First-principles data

Calculations on trigonal NiOsCu2Al6 intermetallic (P3m1) with r2SCAN yield a magnetic moment of 0.00 μB per atom.

With r2SCAN, we obtain for monoclinic WBa3B2O9 (Cm) a magnetic moment of 0.00 μB per atom.

With r2SCAN+U, we obtain for tetragonal potassium titanium fluoride (KTi2F7) (P4/m) a maximum atomic magnetic moment μ_max of 0.67 μ_B, a volume magnetization μ0M of 0.00 T and a FM stabilisation energy against the most favourable competing order of -15.9 meV per magnetic atom.

Calculations on monoclinic lanthanum indium bromide (LaInBr4) (P2/c) with optB86b-vdW yield a density of 4.61 g/cm3 and a formation energy ΔEcp relative to the most competing phases of 76 meV/atom.

With r2SCAN+rVV10, we obtain for rhombohedral sodium bismuth selenide (NaBiSe2) (R-3m) a density of 6.14 g/cm3, a formation energy ΔEcp relative to the most competing phases of -84 meV/atom and an atomization energy per atom of 3.13 eV atom⁻¹. In the lab, NaBiSe2 (NaCl type, disordered cations, Fm-3m) shows a density of 6.4 g/cm³ (powder, pycnometer).

Calculations on tetragonal CsRbMgPb intermetallic (P4/nmm) with r2SCAN yield a V/N of 52.6 Å3/atom.

With rev-vdW-DF2, we obtain for triclinic SCl8 (P1) a formation energy ΔEcp relative to the most competing phases of 23 meV/atom.

Calculations on hexagonal cesium potassium cadmium arsenide (CsK2Cd3As3) (P-62m) with HSEsol yield a heat of formation of -0.44 eV atom⁻¹.

Calculations on tetragonal IrLaPH (P4/nmm) with r2SCAN yield a density of 9.17 g/cm3, an atomization energy per atom of 5.25 eV atom⁻¹ and an electronic DOS g(EF) of 0.20 per eV per atom.

With r2SCAN, we obtain for tetragonal LaIr3PtBe4 intermetallic (P4/nmm) a heat of formation of -0.66 eV atom⁻¹.

With r2SCAN+U, we obtain for orthorhombic manganese oxide (MnO2) (Pbca) a maximum atomic magnetic moment μ_max of 2.51 μ_B, a volume magnetization μ0M of 0.00 T and a FM stabilisation energy against the most favourable competing order of -19.8 meV per magnetic atom. In experiments on MnO2 (rutile, P42/mnm), the ordered moment is 2.34 μB (for Mn, neutron scattering).

With AFQMC on cohesion (with the RPA's size correction), we obtain for aluminum nitride (AlN) an auxiliary-field QMC cohesive energy E_coh of 5.85 eV atom⁻¹ and a relative correlation contribution to the cohesive energy of 34 %. Experiment gives it a cohesive energy of 266 kcal/mol, or 5.77 eV per atom (atomization energy per formula unit).

With a learned potential, which relaxed it where DFT didn't, we obtain for tetragonal Li3MnBi2 intermetallic (I-42d) a MLIP-optimized volume of 23.83 Å3/atom, a formation energy after relaxation with a machine-learned potential only of -0.362 eV atom⁻¹ and an energy above hull after MLIP-only relaxation of 71 meV/atom.

Calculations on marcasite-type RuP2 with r2SCAN yield a V/N of 14.6 Å3/atom. In the lab, RuP2 (Pnnm) shows a volume of 14.42 Å³/atom (diffraction).

With HSE06, we obtain for rhombohedral cesium tungsten oxide (Cs2WO4) (R3m) a V/N of 31.6 Å3/atom.

With r2SCAN, we obtain for LuAuS2 (R-3m) a V/N of 25.1 Å3/atom.